DFT results

Crystal	Symmetry	Theory	Volume per atom [Å³ per atom]	measured
Pb3TlSe4	Pm-3m	r²SCAN+rVV10	28	-
CuBa2O2Cl	R-3m	HSE06	25	volume = 24.99 Å³/atom (diffraction)
In3ZnMg4	P4/mmm	r²SCAN+rVV10	21	-
α-InCuSe2	-	r²SCAN+rVV10	24	volume = 24.26 Å³/atom (diffraction)
Cs2AgNdBr6	Fm-3m	r²SCAN+rVV10	36	-
CrNiCsF6	Imma	r²SCAN+U	15	-
Pt2CaB	P6_222	r²SCAN	16	-
ZnLa2O4	Pnma	r²SCANh	17	-
wurtzite ZnO	-	HSEsol	12	volume = 11.90 Å³/atom (293 K, diffraction)
SnK2S3	P-1	r²SCAN	30	-
VGdB4	Pbam	r²SCAN	10	-
Cu3Pt2	R-3m	r²SCAN	13	-
GaInTe	Imma	r²SCAN	29	-
Zr4InN2	P63/mmc	r²SCAN	17	-
W2InKO8	P-3m1	r²SCAN	18	W2InKO8 (P-3c1): volume = 17.56 Å³/atom (diffraction)
B8 BeTe	-	r²SCAN+rVV10	19	-
GaCu3Se4	I-42m	r²SCAN	21	-
MgCu2SiSe4	I-42m	HSE06	22	MgCu2SiSe4 (Pmn21): volume = 21.98 Å³/atom (293 K, diffraction)
AgNb2Se4	Pmc21	r²SCAN+rVV10	23	-
ordered ZnSiSb0.5P1.5	C2	r²SCAN	21	-
Cu4NiS4	I-42m	r²SCAN	16	-
Sn2AgTh	I4/mmm	r²SCAN+rVV10	25	-
SrGeO3	P21/c	r²SCAN	15	SrGeO3 (C2/c): volume = 15.91 Å³/atom (293 K, diffraction)
Mg6N3I2Br	P-3m1	r²SCAN	17	-